First-principles data

ordered Sr0.5Ca0.5Sc2O4 (F-43m, No. 216), +2.25% biaxial strain in the (110) plane by HSE06 → calculated Eg (direct) 5.617 eV, energy difference ΔE with respect to the unstrained lattice 10.22 meV/atom, average in-plane stress (σxx + σyy)/2 (tensile > 0) 5.305 GPa
PbLiP (P4/nmm, No. 129) by mBEEF → calculated Eg (direct) 0.705 eV
silver phosphate (P-3m1, No. 164), +0.5% uniaxial strain along [11-20] by LDA → calculated Eg (direct) 0.851 eV
Cd3Hg2Se5 (R3m) by CAM-B3LYP+SOC → calculated Eg (direct) 2.741 eV
AuNa4IBrCl (P2/m, No. 10), +1.6% uniaxial strain along [001] by PBE0 → calculated Eg (direct) 3.498 eV
SrBaH3I (C2/m, No. 12) by HISS+SOC → calculated Eg (direct) 3.495 eV
CuAuRb2Se2 (C2/m, No. 12), +2% uniaxial strain along [100], other dimensions held by DD-r2SCANH → calculated Eg (direct) 3.158 eV
wurtzite zinc sulfide, +2.25% shear strain between [1-100] and [0001] by vdW-DF3-opt2 → calculated Eg (direct) 1.990 eV [experimental value: unstrained ZnS (2H, P63mc): band gap 3.91 eV (2 K, gap at Gamma)]
Sn2PbMgTe4 (P2/m, No. 10) by r2SCAN-L → calculated Eg (direct) 0.609 eV
GaSr2SbO6 (I4/m, No. 87) by HSE06 → calculated Eg (direct) 3.234 eV
AlCdCuTe3 (Cm, No. 8) by HSE06 → calculated Eg (direct) 1.475 eV
BiGaCd2O6 (R3, No. 146), on the lattice of Cd2AlBiO6 by PBE0+SOC → calculated Eg (direct) 2.580 eV
germanium tetrabromide (I-42m, No. 121), on the lattice of SiBr4 by HSE06+D3 → calculated Eg (direct) 4.517 eV
titanium(IV) nitride (C2/m, No. 12) by HSE06 → calculated Eg (direct) 1.292 eV
PbHgSe2 (Pmc2_1, No. 26) by AM05 → calculated Eg (direct) 1.438 eV
ordered Cd0.75Zn0.25Te (P3m1, No. 156) by LDA → calculated Eg (direct) 0.689 eV
AlY2N3 (Immm, No. 71) by HISS → calculated Eg (direct) 2.906 eV
Zn3HgMg2S6 (P3m1, No. 156) by r2SCAN+rVV10 → calculated Eg (direct) 1.498 eV
AuC2N3 (Cmcm, No. 63), +2.4% biaxial strain in the (001) plane, other dimensions held by HSE06+D3 → calculated Eg (direct) 3.934 eV, energy difference ΔE with respect to the unstrained lattice 0.299 meV/atom, average in-plane stress (σxx + σyy)/2 (tensile > 0) 0.421 GPa
ordered K0.5Li0.5TaO3 (Pmm2, No. 25) by WC → calculated Eg (direct) 2.238 eV
Cs6OTe2 (Fm-3m, No. 225) by HSE06 → calculated Eg (direct) 2.360 eV, reciprocal of the direction-averaged inverse hole effective mass 0.649 m0
Rb2Ga2SiGe (P-6m2) by PBEsol (remark: doubtful: the gap is so narrow that the bands may be crossed or inverted) → calculated Eg (direct) 0.305 eV
post-perovskite magnesium metagermanate, +1% biaxial strain in the (100) plane, other dimensions held by HSE06 → calculated Eg (direct) 4.580 eV [experimental value: unstrained MgGeO3 (Pbca): optical gap 5.68 eV (polycrystal, 295 K, diffuse reflectance)]
SrCdBiF (P4/nmm), -1% uniaxial strain along [110] by HSE06 → calculated Eg (direct) 0.904 eV, energy difference ΔE with respect to the unstrained lattice 0.340 meV/atom, uniaxial stress (tension positive) -0.440 GPa
ordered Sc0.5In0.25Ga0.25N (P2/m, No. 10), +1.6% biaxial strain in the (001) plane by DD-r2SCANH → calculated Eg (direct) 3.025 eV
BaSnS2 (Pm) by DD-PBE0+SOC → calculated Eg (direct) 1.364 eV [experimental value: BaSnS2 (monoclinic, P21/c): band gap 2.4 eV]
B4N2PAs (Pmm2, No. 25) by HSE06 → calculated Eg (direct) 0.831 eV
Ga4NP2As (P-4m2) by evGW@r2SCAN → calculated Eg (direct) 1.148 eV
InScAg2S4 (I-4, No. 82), +2.4% shear strain between [001] and [100] by r2SCAN → calculated Eg (direct) 2.006 eV
ZrSi3C4 (P-4m2, No. 115) by HSE06 → calculated Eg (direct) 1.741 eV
SnSi2Ge3 (I-4m2), +1% uniaxial strain along [001] by HSE06 → calculated Eg (direct) 0.828 eV
yttrium orthovanadate (I4_1/amd, No. 141) by DD-r2SCANH → calculated Eg (direct) 5.338 eV [experimental value: band gap 3.8 eV (zircon, single crystal, optical absorption and reflectance)]